Computed values

When monoclinic BaHBr2 (Pm, No. 6) is calculated with r²SCAN, the cell length a is 6.067 Å, the b is 5.032 Å, the length of lattice vector c is 8.393 Å, the crystallographic density D_x is 4.059 g/cm³, the average nearest-neighbour interatomic distance is 2.520 Å and the angle β between the conventional lattice vectors a and c is 107.9 deg. When a N-for-C substitution (NC) (site 3 of 7) in 21R-silicon carbide (4.76% N doping) is calculated with r²SCAN, the cell length a is 3.074 Å, the length of lattice vector c is 52.72 Å, the average nearest-neighbor distance at the 4-coordinate dopant site is 1.908 Å and the relative change in volume per atom is -0.536 %. We ran r²SCAN on a Fe-for-Ga substitution (FeGa) (site 2 of 5) in trigonal Al3Ga5N7P (P3m1, No. 156) (6.67% Fe doping) and found that its cell length a is 3.225 Å, its length of lattice vector c is 21.31 Å, its average nearest-neighbor distance at the 4-coordinate dopant site is 2.025 Å and its relative change in volume per atom is -0.285 %. When orthorhombic Ga3InSe4 (Imm2, No. 44) is calculated with r2SCAN+D3(BJ), the cell length a is 3.811 Å, the b is 32.58 Å and the length of lattice vector c is 6.617 Å. When VW (Fd-3m) is calculated with r²SCAN, the cell length a is 6.155 Å. We ran HSE on an As-for-S substitution (AsS) (site 2 of 3) in orthorhombic AlNaP2S6 (Fdd2, No. 43) (1 out of 24) and found that its cell length a is 8.291 Å, its b is 11.10 Å, its length of lattice vector c is 20.93 Å, its d_avg (doped site to nearest atom) is 2.271 Å and its relative change in volume per atom is 0.560 %. When a Se-for-In substitution (SeIn) in wolframite indium niobate (1 out of 4) is calculated with HSE, the cell length a is 4.869 Å, the b is 5.884 Å, the length of lattice vector c is 5.212 Å, the average nearest-neighbor distance at the 6-coordinate dopant site is 2.338 Å and the relative change in volume per atom is 3.451 %. We ran r²SCAN on tetragonal Al2Ru2LaB (P4/mmm, No. 123) and found that its cell length a is 4.214 Å, its length of lattice vector c is 5.672 Å, its crystallographic density D_x is 6.690 g/cm³, its average nearest-neighbour interatomic distance is 2.374 Å and its mean bond length at the Al site for 6-fold coordination is 2.640 Å. As measured, Al2Ru2LaB (P4/mmm) has a = 4.21, c = 5.661 Å (295 K, diffraction). We ran r²SCAN on an Y-for-Sr substitution (YSr) in orthorhombic HgCaSrP2 (Cmc2_1, No. 36) (1 out of 6) and found that its cell length a is 4.249 Å, its b is 16.67 Å, its length of lattice vector c is 6.959 Å, its average nearest-neighbor distance at the 5-coordinate dopant site is 2.913 Å and its relative change in volume per atom is -0.883 %. We ran r²SCAN on orthorhombic Ga4NPAs2 (Amm2, No. 38) and found that its cell length a is 3.773 Å, its b is 7.545 Å and its length of lattice vector c is 10.67 Å. When a Ta-for-Sn substitution (TaSn) (site 1 of 2) in trigonal PtSn2TiSe8 (P3m1, No. 156) (1 out of 6) is calculated with r2SCAN+rVV10, the cell length a is 3.738 Å, the length of lattice vector c is 23.76 Å, the average nearest-neighbor distance at the 6-coordinate dopant site is 2.586 Å and the relative change in volume per atom is -0.722 %. When tetragonal Cu3Zr4 (I4/mmm, No. 139) is calculated with r²SCAN, the cell length a is 3.249 Å, the length of lattice vector c is 24.11 Å, the crystallographic density D_x is 7.249 g/cm³, the average nearest-neighbour interatomic distance is 2.766 Å and the min. internuclear distance is 2.586 Å. We ran r²SCAN on monoclinic CSiO4 (P2_1, No. 4) and found that its cell length a is 4.464 Å, its b is 4.295 Å and its length of lattice vector c is 6.158 Å. When Cs3H2F (I4/mmm) is calculated with HSE, the cell length a is 4.426 Å, the length of lattice vector c is 18.77 Å, the crystallographic density D_x is 3.791 g/cm³, the average nearest-neighbour interatomic distance is 3.083 Å and the min. internuclear distance is 3.055 Å. When a Lu-for-Y substitution (LuY) (14-fold site) in hexagonal In2NiY6 (P-62m, No. 189) (1 out of 18) is calculated with r²SCAN, the cell length a is 8.742 Å, the length of lattice vector c is 3.752 Å, the average nearest-neighbor distance at the 2-coordinate dopant site is 2.697 Å and the relative change in volume per atom is -0.471 %. We ran HSE on triclinic Na2H4NiSe2O10 (P-1, No. 2) and found that its cell length a is 5.525 Å, its b is 5.969 Å and its length of lattice vector c is 7.250 Å. When it is measured, a = 5.912, b = 7.182, c = 5.511 Å (structure determination, on the paper's own axes). When a Sb-for-Ge substitution (SbGe) (site 2 of 4) in trigonal SnGe2Se2Te (P3m1, No. 156) (1 out of 12) is calculated with r²SCAN, the cell length a is 4.085 Å, the length of lattice vector c is 22.32 Å, the average nearest-neighbor distance at the 6-coordinate dopant site is 3.033 Å and the relative change in volume per atom is 0.853 %. When hexagonal palladium silicide is calculated with r²SCAN, the cell length a is 6.495 Å and the length of lattice vector c is 3.474 Å. In experiments on Pd2Si (P-62m), a = 6.528, c = 3.437 Å (Fe2P type). We ran r²SCAN on an Al-for-Hg substitution (AlHg) (next to 4 Te) in rhombohedral Hg2Cd3STe4 (R3m, No. 160) (1 out of 8) and found that its cell length a is 4.551 Å, its length of lattice vector c is 55.46 Å, its average nearest-neighbor distance at the 4-coordinate dopant site is 2.659 Å and its relative change in volume per atom is -0.329 %. When a Ni-for-Pd substitution (NiPd) (site 4 of 4) in tetragonal Bi2CuPd9 (P4/mmm, No. 123) (1 out of 18) is calculated with GGA-PBEsol, the cell length a is 3.995 Å, the length of lattice vector c is 11.76 Å, the average nearest-neighbor distance at the 12-coordinate dopant site is 2.749 Å and the relative change in volume per atom is -0.993 %. We ran r²SCAN on Fe substituting for Co in LaCoN3 (C2/m) (25% Fe) (remark: doubtful) and found that its cell length a is 10.75 Å, its b is 4.034 Å, its length of lattice vector c is 7.457 Å, its average nearest-neighbor distance at the 3-coordinate dopant site is 1.795 Å and its relative change in volume per atom is 0.312 %. We ran HSE on MgPb4Se5 (C2/m) and found that its cell length a is 14.20 Å, its b is 4.261 Å, its length of lattice vector c is 10.51 Å, its crystallographic density D_x is 7.502 g/cm³, its average nearest-neighbour interatomic distance is 2.901 Å and its angle β between the conventional lattice vectors a and c is 119.7 deg. When Cl substituting for Se in BaAg2SiSe2Te2 (Fmm2) (1 in 8) is calculated with r²SCAN, the cell length a is 10.13 Å, the b is 10.83 Å, the length of lattice vector c is 8.574 Å, the d_avg (doped site to nearest atom) is 2.185 Å and the relative change in volume per atom is 0.313 %. When cubic trimanganese silicide (Mn3Si) (Fm-3m, No. 225) is calculated with r²SCAN (remark: doubtful: the run may have ended in a false, metastable or unconverged electronic or spin state), the cell length a is 5.570 Å. In the lab, it shows a = 5.722 Å (cubic DO3 (ordered Fe3Al type), powder X-ray diffraction). When Sr3AsSb (Pmmn) is calculated with r²SCAN, the cell length a is 4.774 Å, the b is 7.666 Å, the length of lattice vector c is 9.770 Å, the crystallographic density D_x is 4.268 g/cm³, the average nearest-neighbour interatomic distance is 3.178 Å and the mean bond length at the As site for 7-fold coordination is 3.176 Å. We ran r²SCAN on Si substituting for Al (site 6 of 6) in CoCu3Al6 (P3m1) (1 in 18) and found that its cell length a is 4.064 Å, its length of lattice vector c is 9.870 Å, its average nearest-neighbor distance at the 6-coordinate dopant site is 2.422 Å and its relative change in volume per atom is -0.415 %. We ran r²SCAN on a Zn-for-Si substitution (Zn_Si) in trigonal vanadium disilicide (VSi2) (P3_212, No. 153) (1 out of 18) and found that its cell length a is 4.544 Å, its length of lattice vector c is 6.339 Å, its average nearest-neighbor distance at the 10-coordinate dopant site is 2.585 Å and its relative change in volume per atom is 0.811 %. When a Se-for-S substitution (Se_S) (site 2 of 8) in trigonal VMo2TiS8 (P3m1, No. 156) (1 out of 24) is calculated with r2SCAN+D3(BJ), the cell length a is 3.211 Å, the length of lattice vector c is 24.46 Å, the average nearest-neighbor distance at the 3-coordinate dopant site is 2.528 Å and the relative change in volume per atom is 0.691 %. When a Mg-for-Ru substitution (MgRu) in orthorhombic ruthenium diboride (1 out of 8) is calculated with r²SCAN, the cell length a is 2.848 Å, the b is 4.651 Å, the length of lattice vector c is 4.083 Å, the average nearest-neighbor distance at the 8-coordinate dopant site is 2.279 Å and the relative change in volume per atom is 0.584 %. We ran r²SCAN on Sr2IrPdO6 (P-1) and found that its cell length a is 5.055 Å, its b is 5.389 Å and its length of lattice vector c is 5.926 Å. When a Cl-for-F substitution (ClF) in monoclinic SnFBr (P2_1/m, No. 11) (1 out of 12) is calculated with r2SCAN+rVV10, the cell length a is 6.241 Å, the b is 4.505 Å, the length of lattice vector c is 6.325 Å, the average nearest-neighbor distance at the 5-coordinate dopant site is 2.818 Å and the relative change in volume per atom is 3.259 %. We ran GGA-PBEsol on EuHBr (P4/nmm) and found that its cell length a is 4.053 Å and its length of lattice vector c is 7.070 Å. When it is measured, a = 4.193 Å (powder, Guinier X-ray diffraction).